crystal, symmetry, case, functional, remark, result, experiment
willemite-II N4Si3, -, "neutral interstitial nitrogen (N_i), 28-atom cell, N-rich", PBE, doubtful: it includes the strain energy of another functional's geometry, E_f 5.33 eV, -
C3NZr4, Pm-3m, -, PBEsol, -, K0 246 GPa, -
BiSc3Se2Te4, -, two-dimensional crystal, PBE, doubtful, E_vac − E_VBM 5.71 eV, -
Al2As4Ga3InN2, Cm, -, PBEsol, -, electron effective mass m* 0.07 m_e, -
ordered Ga0.75Al0.25P, Pmm2, "neutral aluminum antisite on the phosphorus site (Al_P) (next to 4 Ga), 32-atom cell, from the pure elements", PBE+D3(BJ), doubtful: it includes the strain energy of another functional's geometry, E_f 3.42 eV, -
(11-20) AlAsB2P2 surface, P3m1, 3.5 Å film, PBE+D3(BJ), doubtful: it includes the strain energy of another functional's geometry, specific surface energy 1.00 J m-2, -
FeSi-type RuSi, P213, "(001) surface, 9.4 Å film", HSE06, -, calculated band gap 0.00 eV, bulk RuSi (P213): band gap 0.26 eV (electrical transport)
Nb2AsP, Imm2, "(010) surface, 6.8 Å film", PBE, -, work function Φ 4.68 eV, -
(1 0 0) MoTaW surface, I4mm, 6.4 Å film, PBE, doubtful: it includes the strain energy of another functional's geometry, specific surface energy 3.73 J m-2, -
(1 1 0) CdP2Sn chalcopyrite surface, -, 8.3 Å film, MACE-MPA-0 (machine-learned potential), -, specific surface energy 0.53 J m-2, -
WRuN, P4/nmm, -, PET-OMat-S (machine-learned potential), -, stiffness matrix element C44 78.65 GPa; νH 0.312; longitudinal wave velocity of the polycrystalline aggregate 5.996 km s⁻¹; aggregate shear-wave velocity VS 3.132 km s⁻¹; Debye temperature ΘD from the average sound velocity 460.2 K, -
PtZn2, Fm-3m, -, PBE, -, electronic density of states near the Fermi level (within about 0.4 eV) 0.313 states/eV per atom, -
GeS, -, "neutral germanium antisite on the sulfur site (Ge_S) in a sheet, 32-atom cell", HSE06@PBE, -, calculated largest Eg near the Fermi energy 1.339 eV; calculated energy separation between the highest filled and lowest empty states 1.339 eV, -
BeTi, Imma, -, PBE, -, calculated band gap 0.00 eV, -
AlCdCrS4, Imma, -, PBE, -, K0 81 GPa, -
Ru, Fm-3m, "(110) surface, 8.1 Å film", EAM (force field), -, specific surface energy 2.90 J m-2, -
ordered SnS1.4Se0.6, Cm, "two-dimensional crystal, 2 layers", PET-OMAD-S+D3(BJ) (machine-learned potential), -, cleavage energy Ecl 0.54 J m-2, -
(1 0 0) Ag2Cu3Ni surface, C2/m, 15.9 Å film, PBEsol, -, average nearest-neighbor distance ⟨dNN⟩ 2.554 Å; slab thickness between the outermost nuclei 14.74 Å; shortest interatomic distance d_min 2.468 Å, -
HfSn2S5Se, Cm, "sheet, 2 layers", rev-vdW-DF2, doubtful, E_vac − E_VBM 6.50 eV, -
(1 0 0) ordered Zr0.5Ti0.5O2 surface, Pmn21, 5.8 Å film, PBE+U, -, electron affinity 2.94 eV, -
CLi, Immm, "boron-on-carbon substitution (B_C), 1 in 16", r2SCAN, -, substitution energy 2.60 eV, -
Nb4SSeTe6, -, two-dimensional crystal, PBEsol, -, average nearest-neighbor distance ⟨dNN⟩ 2.620 Å; distance between the outermost atomic planes 3.823 Å; length of lattice vector a 7.060 Å; cell parameter along the b axis 12.37 Å; mean Se–neighbor distance (3 nearest neighbors) 2.561 Å; mean S–neighbor distance (3 nearest neighbors) 2.414 Å, -
BiBr3, C2/m, -, PBE+D3(BJ), -, GH 5.30 GPa; Hill-averaged Young's modulus 13.64 GPa, -
(10-10) ordered Ge0.75Si0.25 surface, P63mc, "10.4 Å film, hydrogen-capped", PBE, -, E_vac − E_VBM 4.45 eV, -
Co2NiSi3Ti3, Amm2, -, r2SCAN, -, electronic density of states near the Fermi level (within about 0.2 eV) 0.669 states/eV per atom, -
In6SSe5, Cm, -, PBE+D3, -, electron effective mass m* 0.07 m_e, -
C3Ta2V, -, "thin film exposing the (001) face, about 14 Å thick ({110} on the underlying cubic axes)", optB88-vdW, -, work function Φ 4.37 eV, -
CNTi2, P4/mmm, "neutral vacancy on the nitrogen sublattice (V_N), 32-atom cell, from the pure elements", LDA, doubtful: it includes the strain energy of another functional's geometry, E_f 3.42 eV, -
AgCuIn4, I422, "(100) surface, 10.2 Å film", r2SCAN, -, specific surface energy 0.59 J m-2, -
(1 1 1) fluorite-type CoSi2 surface, Fm-3m, 15.3 Å film, PBE, -, work function Φ 5.08 eV, CoSi2 (Fm-3m): work function 4.77 eV (photoemission in ultrahigh vacuum)
GaInO4Zn, R3m, "cadmium-on-gallium substitution (Cd_Ga), 1 in 4", r2SCAN, doubtful: it includes the strain energy of another functional's geometry, substitution energy 4.07 eV, -
C54 TiSi2, Fddd, "(010) surface, 10.2 Å film", PBE, -, electronic density of states near the Fermi level (within about 0.2 eV) 0.535 states/eV per atom, -